rock-salt LaSe (Fm-3m); PET-OMAD-S (machine-learned potential); atomic volume 27.3 A^3/atom; vs observed: volume = 27.60 Å³/atom (diffraction)
CuPt-ordered InGaSb2 (R3m); PET-OMat-S+D3(BJ) (machine-learned potential); E_form -0.04 eV atom⁻¹
(100) Ga2In3As5 surface (Imm2), t_film = 6.3 Å; DFT (r2SCAN); EA 4.47 eV
SnGe3O8 (C222); revPBE+D3(BJ); atomic volume 11.6 A^3/atom
In5PAs4 (R3m), point defect Ge_As (site 1 of 4), dopant: Ge, 25%; DFT (r2SCAN); lattice parameter a 4.270 Å; cell parameter along the c axis 53.26 Å; mean dopant–neighbour distance over the 4 closest atoms 2.672 Å; volume change per atom 0.399 %
KNaBr2F8 (I422), neutral Li interstitial, 24-atom cell; HSE06@PBE; computed energy separation between the highest filled and lowest empty states 2.448 eV; cell spin magnetic moment 1 Bohr magnetons; largest atomic spin magnetic moment 0.392 Bohr magnetons
In4Te2SeS (Pm), nanosheet, 1 ML; PBE0+D4; computed direct band gap 2.888 eV
BiSb3S3Te3, nanosheet; WC (remark: doubtful); EA 4.75 eV
TiZrN2 (R-3m); optB86b-vdW; mean density of states in a window of roughly ±0.4 eV centred on E_F 0.368 states/eV per atom
Li4Zn4AsP3 (P-43m), Ag substituting for Zn, 1 in 8; DFT (LDA) (remark: doubtful); substitution energy 0.83 eV
SiGe (Imm2), point defect As_Ge, +1.2% (110) epitaxial strain, dopant fraction 1/16; DFT (PBE) (remark: doubtful: it includes the strain energy of another functional's geometry); substitution energy 0.66 eV
(001) cobalt arsenide surface (Pnma), t_film = 11.7 Å; DFT (PBE); computed bandgap energy 0.00 eV; vs observed: bulk CoAs (Pnma): band gap = 0 eV (a metal, no gap)